DFT results

When CTe2 (Pbcn) is calculated with GW (G0W0@HSE06), the theoretical electronic band gap is 2.49 eV.
We ran DFT (PBEsol) on RbHg4P3 (R-3m) and found that its theoretical electronic band gap is 0.00 eV.
We ran DFT (PBEsol) on Bi2CN2O2 (P-3m1) and found that its theoretical electronic band gap is 1.95 eV.
We ran r2SCAN+SOC on RbKBa2Sb2 (P-6m2) and found that its theoretical electronic band gap is 0.70 eV.
When Ga (R-3m) is calculated with TASK, the theoretical electronic band gap is 0.00 eV. Measurements on Ga (Cmce) find a band gap of 0 eV (a metal, no gap).
When Mg3Cd3S4Se2 (P3m1) (cell parameters taken from Mg3Zn3S4Se2) is calculated with r2SCAN0, the theoretical electronic band gap is 3.70 eV.
We ran DFT (PBEsol) on Hg2Cd5S7 (I-4m2) (cell parameters taken from Hg2Zn5S7) and found that its theoretical electronic band gap is 0.65 eV.
When Ga5Al3P8 (Amm2) is calculated with DD-PBE0, the theoretical electronic band gap is 2.13 eV.
When WS2 (P-6m2) (P = 0.5 GPa) is calculated with DSH, the theoretical electronic band gap is 1.77 eV. Experimentally, WS2 (P-6m2) has an optical gap of 2.01 eV (film, 1 layer, A exciton absorption peak).
When scheelite-type YVO4 (I41/a) (at 1.5 GPa) is calculated with r2SCAN0, the theoretical electronic band gap is 5.55 eV. In experiments on YVO4 (I41/amd) at ambient pressure, the band gap is 3.5 eV (host of activated phosphor).
We ran HISS+SOC on Ti2GaC (R3m) (+2% [1-100] uniaxial strain, lateral dimensions fixed) and found that its theoretical electronic band gap is 0.00 eV.
We ran DFT (r2SCAN) on C16H4Cl4As4 (P-1) and found that its theoretical electronic band gap is 0.00 eV.